Task: estimate the HSE06 result for the Fe-Ru-Ga compound FeRu3Ga12 (Amm2) (under biaxial strain of +1.2% in the (001) plane).
Answer: calculated band gap 0.8 eV

Task: estimate the HSEsol result for CdSnSeTe (Pmc21) (using the SnGeSeTe cell parameters).
Answer: calculated band gap 0.0 eV

Task: estimate the LDA result for the lanthanum scandium gold silicide LaScAuSi2 (I-4m2).
Answer: calculated band gap 0.0 eV

Q: What does HSE06 give for Pd2La2PNO2 (P4mm)?
A: The calculated band gap is 0.0 eV.

When TaN (ε, hexagonal, P-62m) at ambient pressure is measured, the band gap is 0 eV (a metal, no gap).
Q: What does HISS give for TaN (tantalum nitride) (P-62m) (under an applied pressure of 4 GPa)?
A: The calculated band gap is 0.0 eV.

Experiment gives unstrained BeS (F-43m) a band gap of 5.5 eV.
Q: What does GLLB-SC give for wurtzite beryllium sulfide (P63mc) (under biaxial strain of -0.75% in the (11-20) plane)?
A: The calculated band gap is 5.6 eV.

Q: What does HSE06 give for the hafnium niobium oxide HfNb3O6 (R-3)?
A: The calculated band gap is 2.0 eV.

Q: What does r2SCAN give for LiAg3 (Pm-3m)?
A: The calculated band gap is 0.0 eV.

Task: estimate the HSE06 result for Li2CdI4 (P-42m) (+2.4% biaxial strain in the (001) plane, other dimensions held).
Answer: calculated band gap 3.7 eV

Task: estimate the HSEsol result for the magnesium calcium oxide MgCaO2 (Pmmn).
Answer: calculated band gap 5.8 eV

Task: estimate the AM05 result for LiIBr2 (C2/m).
Answer: calculated band gap 0.6 eV

Task: estimate the LDA result for the Ni-Al compound Ni2Al (Fd-3m) (using the Ni2In cell parameters).
Answer: calculated band gap 0.0 eV

In the lab, MgGeO3 (Pbca) shows an optical gap of 5.68 eV (polycrystal, 295 K, diffuse reflectance).
Task: estimate the vdW-DF2 result for CaIrO3-type magnesium metagermanate.
Answer: calculated band gap 2.8 eV

Q: What does HSE06 give for the magnesium zinc telluride Mg3Zn4Te7 (R3m)?
A: The calculated band gap is 2.3 eV.

Q: What does PBEsol give for SrAsH (R3m) (using the SrPH cell parameters)?
A: The calculated band gap is 0.3 eV.

In the lab, InGa4N5 (alloy, P63mc) shows a band gap of 2.66 eV (film, 45 nm, band-edge photoluminescence peak).
Task: estimate the HSE06 result for InGa4N5 (I-4m2).
Answer: calculated band gap 2.2 eV

Measurements on Ni3Al (phase not stated) find a band gap of 0 eV (metallic, no gap).
Task: estimate the HSE06 result for Ni3Al (Fm-3m).
Answer: calculated band gap 0.0 eV

In experiments on Cu3SbSe4 (I-42m), the band gap is 0.31 eV.
Q: What does HSE06 give for Cu3SbSe4 (P-43m)?
A: The calculated band gap is 0.0 eV.

Q: What does PBEsol give for Pb2Sn2SSe3 (Pmm2) (+1.5% uniaxial strain along [010])?
A: The calculated band gap is 0.0 eV.

Q: What does DSH give for InRb2SbTe4 (P2/m) (using the Rb2YSbTe4 cell parameters)?
A: The calculated band gap is 1.0 eV.

Q: What does rSCAN give for Al2Se2Te (I41md) (uniaxially strained by -4.5% along [100])?
A: The calculated band gap is 2.7 eV.

Task: estimate the HSE06 result for the Pt-Cu-Al compound Pt2CuAl2 (P3m1).
Answer: calculated band gap 0.0 eV

Task: estimate the HSE06 result for Ag2Pt5Cu (I4/mmm).
Answer: calculated band gap 0.0 eV

Q: What does HSE06 give for Ag3SbO4 (P-43n) (uniaxially strained by +2% along [110]) (remark: doubtful)?
A: The calculated band gap is 0.8 eV.

Q: What does LAK give for CrGe4 (Im-3m)?
A: The calculated band gap is 0.0 eV.

Task: estimate the Hartree-Fock result for the lutetium indium gallium nitride Lu2In3Ga3N8 (P3m1) (using the Sc2In3Ga3N8 cell parameters).
Answer: calculated band gap 8.7 eV

Task: estimate the LDA result for Al3GaPSb3 (Pm).
Answer: calculated band gap 0.6 eV

Task: estimate the PBEsol result for the barium magnesium oxide BaMg2O3 (Immm).
Answer: calculated band gap 3.1 eV

Task: estimate the HSE06 result for Mg2La4TlGaN2 (I4/mmm).
Answer: calculated band gap 0.0 eV

Q: What does HSE06 give for CuAu-I-type PdMn (-2.25% strain along [110], no Poisson relaxation)?
A: The calculated band gap is 0.0 eV.

Q: What does r2SCAN give for the Zr-Li-Au compound Zr2LiAu (P4/mmm)?
A: The calculated band gap is 0.0 eV.

Task: estimate the LDA result for TiKF2BrCl (I4/mmm).
Answer: calculated band gap 0.0 eV